DFT results

compound	space group	system	method	remark	result	observed
monoclinic Sc₂In₃AlN₆	P2/m, #10	P replacing N (P_N) (next to 2 Al, 3 In and 1 Sc), 1 out of 12	PBEsol	-	ΔE_sub 2.33 eV	-
orthorhombic Ir₄MgCd₂Si	Amm2, #38	-	r²SCAN+SOC	doubtful: it includes the strain energy of another functional's geometry	ΔE_f -0.13 eV per atom	-
triclinic Mo₂RuSe₄	P1̄, #2	Te replacing Se (Te_Se) (site 4 of 4), 1 out of 16	HSE06	-	ΔE_sub 0.62 eV	-
Zr2PtAu3	P4mm	Hf substituting for Zr (next to 6 Au and 4 Pt), 1 in 8	r²SCAN+rVV10	-	density of electronic states g(E) within roughly 0.4 eV on either side of the Fermi level 0.363 states/eV per atom	-
orthorhombic Ag₃PS₄	Pmn2₁, #31	Zr replacing Ag (Zr_Ag) (site 1 of 2), 1 out of 12	HSE06	-	calculated max. energy gap near E_F 0.823 eV; calculated E_gap (HOMO-LUMO) 0.823 eV; total spin magnetic moment of the cell 1 μB; largest single-site spin moment (m_max) 0.311 μB	undoped Ag3PS4 (Pmn21): band gap 2.43 eV (powder, diffuse reflectance)
tetragonal Zr₂CoNiSb₂(110)	I4̄2d, #122	6.4 Å thick	r²SCAN+rVV10	-	calculated band-gap energy 0.00 eV	-
monoclinic Nb₄Ru(001)	C2/m, #12	8.5 Å thick	r2SCAN	-	mean nearest-neighbour distance 2.671 angstrom; distance between the top and bottom atomic planes of the slab 7.441 angstrom; minimum interatomic distance 2.635 angstrom	-
hexagonal Rh₂Al₅	P6₃/mmc, #194	Pd replacing Al (Pd_Al) (next to 8 Al and 4 Rh), 1 out of 20	HSE06	-	density of electronic states g(E) within roughly 0.4 eV on either side of the Fermi level 0.255 states/eV per atom	-
monoclinic NiC₂N₂S₂	C2/m, #12	Ga replacing Ni (Ga_Ni), 1 out of 4	HISS	doubtful	calculated max. energy gap near E_F 1.607 eV	undoped NiC2N2S2 (C2/m): band gap 2.5 eV (powder, diffuse reflectance)
tetragonal KAuSeS	I4/m, #87	-	v2-sregTM	-	directionally averaged hole effective mass (harmonic mean) 2.054 m_e	-
orthorhombic MgCu₂SiS₂Se₂(110)	Fmm2, #42	13.8 Å thick	HSE06	-	valence band maximum below the vacuum level 6.28 eV	-
InGaS2	Cm	sheet, 1 layer	HSE06+D3	-	mean nearest-neighbour distance 2.390 angstrom; out-of-plane distance between the outermost atoms 3.013 angstrom; lattice constant a 3.728 angstrom; b lattice parameter 10.38 angstrom	-
cubic Y₃AlN	Pm3̄m, #221	In replacing Al (In_Al), 1 out of 8	HSE06	-	ΔE_sub -0.52 eV	-
cubic K₂Pt(111)	Fm3̄m, #225	8.6 Å thick	PET-MAD-S 1.6 (machine-learned potential)	-	surface energy 0.21 J/m²	-
trigonal UV₂O₆	P3̄1m, #162	neutral vacant vanadium site (Va_V), periodic cell with 27 atoms	HSE06	doubtful	density of electronic states g(E) within roughly 0.4 eV on either side of the Fermi level 0.056 states/eV per atom; spin polarization P close to the Fermi level 91.64 %	-
monoclinic Sn₂TiS₄Te₂	C2/m, #12	-	r²SCAN+D3(BJ)	-	average distance from Te to its 3 nearest neighbors 2.817 angstrom	-
tetragonal ScRuGa₅	P4/mmm, #123	-	vdW-DF-cx	-	density of electronic states g(E) within roughly 0.4 eV on either side of the Fermi level 0.367 states/eV per atom	-
tetragonal MgSc₃Ru₂	P4/mmm, #123	Ag replacing Mg (Ag_Mg), x_Ag = 25%	HISS	-	density of electronic states g(E) within roughly 0.4 eV on either side of the Fermi level 0.437 states/eV per atom	-
4Hc-TaSe₂	-	I replacing Se (I_Se) (site 2 of 4), 1 out of 24	HISS	-	density of electronic states g(E) within roughly 0.4 eV on either side of the Fermi level 0.522 states/eV per atom	-
orthorhombic Ca₂MnO₄	Cmce, #64	-	TASK	not the ground state	largest single-site spin moment (m_max) 2.988 μB	Ca2MnO4 (K2NiF4 type): ordered moment 2 μB (for Mn, neutron diffraction)
tetragonal Sc₄SiGeO₁₀	I4̄m2, #119	-	r2SCAN	-	directionally averaged hole effective mass (harmonic mean) 1.988 m_e; shear modulus (VRH average) 87.52 GPa; Hill-averaged Young's modulus 224.2 GPa; alloy formation enthalpy from the I41/amd parent compounds Sc₂SiO₅ and Sc₂GeO₅ 3.361 meV per atom; Poisson's ratio ν_H in the Hill approximation 0.281; longitudinal sound speed in the polycrystalline material 8.988 km s⁻¹	-
Fe4CoSi	-	(101) film, about 11 Å thick (on the ordered crystal's own axes), with Os for the outermost Fe	r2SCAN	doubtful	work function Φ 4.91 eV	-
rhombohedral NaInSe₂(112̄0)	R3̄m, #166	6.0 Å thick	PBEsol	-	valence band maximum below the vacuum level 4.70 eV	-
tetragonal WRh₄Pt₄	I4/mmm, #139	-	MACE-MPA-0 (machine-learned potential)	-	lowest zone-center optical phonon frequency (negative if imaginary) 91.78 cm-1	-
orthorhombic Ta₂NbWRu₂	Cmmm, #65	-	PBEsol	without LO-TO splitting	maximum zone-center phonon frequency (no LO-TO splitting) 240 cm-1	-
Ta2Te3	C2/m	sheet, 2 layers	r²SCAN+D3(BJ)-ATM	-	work function Φ 4.76 eV	-
monoclinic Sn₃S₃Se₂Te	Cm, #8	freestanding sheet, 1-layer	r²SCAN+rVV10	-	calculated smallest direct gap 0.384 eV	-
monoclinic ZnGePAs	Cc, #9	-	r2SCAN	-	average volume per atom 21.2 Å3/atom	-
trigonal AgAlS₂	P3m1, #156	-	HSE06	-	calculated max. energy gap near E_F 2.855 eV; calculated E_gap (HOMO-LUMO) 2.855 eV	AgAlS2 (chalcopyrite, I-42d): band gap 3.13 eV
tetragonal TaRh(101)	P4/mmm, #123	13.7 Å thick	LDA	-	density of electronic states g(E) within roughly 0.2 eV on either side of the Fermi level 0.686 states/eV per atom	-
hexagonal K₆AsBi(112̄0)	P6̄m2, #187	14.9 Å thick	PBEsol	-	calculated band-gap energy 0.00 eV	-
tetragonal Mg₅S₄Se	I4/mmm, #139	-	rSCAN	-	calculated smallest direct gap 3.290 eV	-